{"compound": "Zr2TiSiO8", "space_group": "Cmmm", "method": "rigid-ion Morse (force field)", "bulk modulus [GPa]": 266}
{"compound": "InGa₃Sb₃As", "space_group": "Cm, no. 8", "method": "LDA", "bulk modulus [GPa]": 56}
{"compound": "Ru₂CoPdSi₈", "space_group": "R3m, no. 160", "method": "MACE-MPA-0 (machine-learned potential)", "bulk modulus [GPa]": 156}
{"compound": "Ti₂TaVSi₈", "space_group": "C222, no. 21", "method": "PET-MAD-S 1.6 (machine-learned potential)", "bulk modulus [GPa]": 150}
{"compound": "HgZn₃S₃Se", "space_group": "P3m1, no. 156", "method": "Stillinger-Weber (force field)", "bulk modulus [GPa]": 82}
{"compound": "rock-salt HfN", "method": "PBEsol", "bulk modulus [GPa]": 291, "measured": "bulk modulus 260 GPa"}
{"compound": "NbN", "space_group": "Fm-3m", "system": "on the lattice of ZrN", "method": "PBE", "bulk modulus [GPa]": 178, "measured": "NbN (Fm-3m): bulk modulus 319 GPa (on a polycrystal)"}
{"compound": "NaAg₄P₂", "space_group": "R3̄m, no. 166", "method": "SevenNet-0 (machine-learned potential)", "bulk modulus [GPa]": 51}
{"compound": "LaTiSc₂O₆", "space_group": "P3̄m1, no. 164", "method": "SevenNet-0 (machine-learned potential)", "bulk modulus [GPa]": 140}
{"compound": "KAsO₂", "space_group": "R3̄m, no. 166", "method": "PBEsol", "bulk modulus [GPa]": 96}
{"compound": "TaMoCo4Ni2", "space_group": "Amm2", "method": "PET-OMat-S (machine-learned potential)", "bulk modulus [GPa]": 228}
{"compound": "KSr₂AsBr₂", "space_group": "P6̄m2, no. 187", "method": "PBE+D3(BJ)", "bulk modulus [GPa]": 27}
{"compound": "ScNbFe₄", "space_group": "F4̄3m, no. 216", "method": "SevenNet-0 (machine-learned potential)", "bulk modulus [GPa]": 166}
{"compound": "W₂MoO₉", "space_group": "Cmmm, no. 65", "method": "PBE", "bulk modulus [GPa]": 172}
{"compound": "Cu₂TiWO₆", "space_group": "R3̄, no. 148", "method": "PET-MAD-S 1.6 (machine-learned potential)", "bulk modulus [GPa]": 213}
{"compound": "SnSSe", "space_group": "P3m1, no. 156", "system": "cell parameters taken from GeSSe", "method": "LDA", "bulk modulus [GPa]": 80}
{"compound": "Ga₂TeSe", "space_group": "P6₃mc, no. 186", "method": "PET-OMAD-S+D3(BJ) (machine-learned potential)", "bulk modulus [GPa]": 37}
{"compound": "Cu₄Sn₂SiGeO₁₂", "space_group": "R3, no. 146", "method": "MACE-MPA-0 (machine-learned potential)", "bulk modulus [GPa]": 186}
{"compound": "diamond cubic Si", "space_group": "Fd-3m", "method": "LDA", "bulk modulus [GPa]": 93, "measured": "bulk modulus 99.2 GPa"}
{"compound": "CdHg2SeTe2", "space_group": "P3m1", "method": "PET-MAD-S 1.6 (machine-learned potential)", "bulk modulus [GPa]": 40}
{"compound": "B2 TiCo", "method": "MACE-MPA-0 (machine-learned potential)", "bulk modulus [GPa]": 163, "measured": "bulk modulus 154 GPa"}
{"compound": "Mg₂AsI", "space_group": "R3m, no. 160", "method": "PBEsol", "bulk modulus [GPa]": 24}
{"compound": "SnSiO₄", "space_group": "Cmmm, no. 65", "system": "cell parameters taken from SnGeO₄", "method": "r2SCAN", "bulk modulus [GPa]": 174}
{"compound": "MgMnSe2", "space_group": "P-4m2", "method": "SevenNet-0+D3(BJ) (machine-learned potential)", "bulk modulus [GPa]": 46}